Benchmark for C10H8N2O3S (P-1)

Volume: calculated: r2SCAN+rVV10 9.41 Å³/atom | measured: 9.97 Å³/atom (293 K, diffraction)